DFT results

formula, symmetry, method, remark, computed bandgap [eV], experiment
β-Na₃AlH₆, Fm-3m, HSE06, -, 3.5, -
Ho₂HgO₄, C2/m, HSE06, 4f levels left out, 3.8, -
BaV2O6, C2/m, HSE06, -, 3.8, -
NpB6, Pm-3m, PBE, -, 0.0, -
(PCl3)(BrCl), P1, HSE06+D3, -, 3.7, -
Mn₂CoCuSb₂, I-42d, r²SCAN, -, 0.0, -
calcite-type SrCO₃, -, HSE06, -, 6.6, -
SnCl2, Pmn21, HSE06, -, 3.4, SnCl2 (Pnma): band gap = 3.9 eV
Li₃LuBi₂, P-3m1, HSE06, -, 0.1, -
CaNi2GaO6, C2/m, HSE06, -, 0.7, -
MgTeO₄, P2₁/c, r²SCAN, -, 2.2, -
CaGa₃N₃, R3m, r²SCAN, -, 1.8, -
Sr₂LaSbO₆, R-3, r2SCANh, -, 5.5, -
MgMoO₄, P3₁21, r2SCAN+U, -, 5.0, "MgMoO4 (C2/m): optical gap = 4.97 eV (the energy at which the edge's Urbach tails converge, from 100 to 500 K, by optical absorption, on a single crystal)"
Ca₂Ir₆Pt₃B₆, P6/mmm, r²SCAN, -, 0.0, -
Na2VF6, P-31m, r2SCAN+U, -, 1.4, -
Sr₂MnTcO₆, P4/mmm, r2SCAN+U, -, 0.0, -
AgNiBr₃, R-3, HSE06, -, 3.1, -
Rb₂KLuBr₆, P2₁/c, r2SCAN+rVV10, -, 5.3, -
CsNbSe₃, P6₃mc, r2SCAN+rVV10, -, 0.1, -
cinnabar-type HgSe, P3121, HSE06, -, 1.2, HgSe (F-43m): band gap = 0.0 eV (zero-gap material)
B4O3N2, Imm2, HSE06, -, 7.0, -
PtBe, Pm-3m, r²SCAN, -, 0.0, -
KHTeOF₄, P2₁, HSE06, -, 6.8, -